Calculated properties

Formula & Space group & System & Theory & Result & lab value \\
\hline
beta-carborundum & - & at a pressure of 5 GPa & DFT-PBEsol & Hill-averaged shear modulus GH 191.9 GPa; VRH-averaged elastic modulus E 454.7 GPa; elastic tensor component C11 409.1 GPa; elastic tensor component C12 155.6 GPa; elastic tensor component C44 253.5 GPa & SiC (3C, F-43m) at ambient pressure: C44 = 251 GPa (Brillouin spectroscopy); SiC (cubic, F-43m) at ambient pressure: C11 = 390 GPa, C12 = 142 GPa; SiC (β, F-43m) at ambient pressure: shear modulus = 168 GPa (single crystal, unrelaxed, resolved on {111}<110> slip system, from measured elastic constants), Young's modulus = 490 GPa (whisker) \\
rock-salt strontium monoxide & - & - & DFT-PBE & Hill-averaged shear modulus GH 55.39 GPa; VRH-averaged elastic modulus E 136.5 GPa; elastic tensor component C11 160.8 GPa; elastic tensor component C12 46.95 GPa; elastic tensor component C44 54.39 GPa & shear modulus = 58.7 GPa, Young's modulus = 146.9 GPa (240 K, Hill average of single-crystal elastic constants), C11 = 160.1 GPa (cubic, single crystal, 300 K), C12 = 47 GPa, C44 = 59.3 GPa (single crystal, 240 K) \\
HfSiO4 & I41/amd & at 6 GPa & DFT-PBEsol & Hill-averaged shear modulus GH 113.3 GPa; VRH-averaged elastic modulus E 296.6 GPa; elastic tensor component C11 484.8 GPa; elastic tensor component C12 89.47 GPa; elastic tensor component C13 169.2 GPa & HfSiO4 (I41/amd) at ambient pressure: Young's modulus = 297 GPa (powder, nanoindentation) \\
cubic sodium monosulfide & - & under biaxial strain of +2% in the (001) plane & DFT-PBEsol & Hill-averaged shear modulus GH 17.64 GPa; VRH-averaged elastic modulus E 43.24 GPa; strain energy per atom 3.090 meV atom⁻¹; half-trace of the in-plane stress tensor (compression negative) 1.191 GPa; VRH Poisson's ratio 0.226 & - \\
Al2AgCo & Fm-3m & - & PET-OMat-S (machine-learned potential) & Hill-averaged shear modulus GH 39.71 GPa; VRH-averaged elastic modulus E 108.0 GPa; elastic tensor component C11 151.4 GPa; elastic tensor component C12 118.0 GPa; elastic tensor component C44 70.00 GPa; VRH Poisson's ratio 0.360 & - \\
ordered Ga0.5Al0.5N & R-3m & under biaxial strain of -1% in the (11-20) plane & DFT-PBEsol & Hill-averaged shear modulus GH 189.0 GPa; VRH-averaged elastic modulus E 458.3 GPa; strain energy per atom 3.653 meV atom⁻¹; half-trace of the in-plane stress tensor (compression negative) -6.241 GPa; VRH Poisson's ratio 0.212 & - \\
ilmenite cadmium metastannate & - & - & DFT-PBEsol & Hill-averaged shear modulus GH 45.38 GPa; VRH-averaged elastic modulus E 123.2 GPa; elastic tensor component C11 259.6 GPa; elastic tensor component C12 138.1 GPa; elastic tensor component C13 95.18 GPa; elastic tensor component C33 171.4 GPa & - \\
Ir3Cu & Pm-3m & - & PET-OMAD-S (machine-learned potential) & Hill-averaged shear modulus GH 117.9 GPa; VRH-averaged elastic modulus E 312.3 GPa; maximum zone-centre phonon frequency ω_max of the modelled cell 198.8 cm-1; mixing energy relative to Ir and Cu in the Fm-3m structure 198.0 meV atom⁻¹; VRH Poisson's ratio 0.325; polycrystalline longitudinal elastic wave velocity vl 4.813 km s⁻¹ & - \\
antifluorite Rb2S & Fm-3m & at 4 GPa & DFT-PBEsol & Hill-averaged shear modulus GH 7.44 GPa; VRH-averaged elastic modulus E 20.81 GPa; elastic tensor component C11 46.52 GPa; elastic tensor component C12 27.72 GPa; elastic tensor component C44 6.36 GPa & - \\
InCu2Ti & Fm-3m & in the TiCu2Al lattice & PET-OMAD-S (machine-learned potential) & Hill-averaged shear modulus GH 63.85 GPa; VRH-averaged elastic modulus E 173.2 GPa; elastic tensor component C11 235.5 GPa; elastic tensor component C12 184.1 GPa; elastic tensor component C44 115.5 GPa; VRH Poisson's ratio 0.356 & - \\
ordered Cs0.25Na0.75I & Pm-3m & - & DFT (LDA) & Hill-averaged shear modulus GH 7.02 GPa; VRH-averaged elastic modulus E 18.45 GPa; maximum zone-centre phonon frequency ω_max of the modelled cell 140.7 cm-1; VRH Poisson's ratio 0.314; polycrystalline longitudinal elastic wave velocity vl 2.611 km s⁻¹; S-wave velocity of the polycrystalline material 1.359 km s⁻¹ & - \\
α-cristobalite SiO2 & P41212 & at 1.5 GPa & DFT-PBEsol & Hill-averaged shear modulus GH 38.31 GPa; VRH-averaged elastic modulus E 67.13 GPa; elastic tensor component C11 58.06 GPa; elastic tensor component C12 7.82 GPa; elastic tensor component C13 -3.23 GPa & SiO2 (P41212) at ambient pressure: C11 = 59.4 GPa (single crystal, Brillouin scattering); SiO2 (P43212) at ambient pressure: Young's modulus = 65.2 GPa (Hill average of Brillouin-scattering elastic constants), C12 = 3.8 GPa (Brillouin scattering), C13 = -4.4 GPa (Brillouin scattering); SiO2 (α-cristobalite, P41212) at ambient pressure: shear modulus = 39.1 GPa (298 K, isotropic average) \\
YInScN3 & P3m1 & - & PET-OMAD-S (machine-learned potential) & Hill-averaged shear modulus GH 97.90 GPa; VRH-averaged elastic modulus E 247.9 GPa; elastic tensor component C11 334.9 GPa; elastic tensor component C12 110.1 GPa; elastic tensor component C13 93.84 GPa; elastic tensor component C33 324.1 GPa & - \\
Ga2PBi & I-42d & - & PET-OMAD-S (machine-learned potential) & Hill-averaged shear modulus GH 29.46 GPa; VRH-averaged elastic modulus E 74.99 GPa; elastic tensor component C11 82.93 GPa; elastic tensor component C12 39.37 GPa; elastic tensor component C13 42.78 GPa; elastic tensor component C33 78.89 GPa & - \\
B1 magnesium monoxide & - & - & PET-OMAD-S (machine-learned potential) & Hill-averaged shear modulus GH 126.8 GPa; VRH-averaged elastic modulus E 302.2 GPa; elastic tensor component C11 295.9 GPa; elastic tensor component C12 97.24 GPa; elastic tensor component C44 149.3 GPa; maximum zone-centre phonon frequency ω_max of the modelled cell 540.7 cm-1 & shear modulus = 131 GPa (periclase, 298 K, isotropic aggregate (VRH)), Young's modulus = 320 GPa (cubic), C11 = 296 GPa (periclase, single crystal), C12 = 95.08 GPa (NaCl type, single crystal, 298 K), C44 = 156.1 GPa \\
B2 NiBe & - & - & PET-OMAD-S (machine-learned potential) & Hill-averaged shear modulus GH 86.41 GPa; VRH-averaged elastic modulus E 223.1 GPa; elastic tensor component C11 236.6 GPa; elastic tensor component C12 148.7 GPa; elastic tensor component C44 135.5 GPa; VRH Poisson's ratio 0.291 & Young's modulus = 186 GPa \\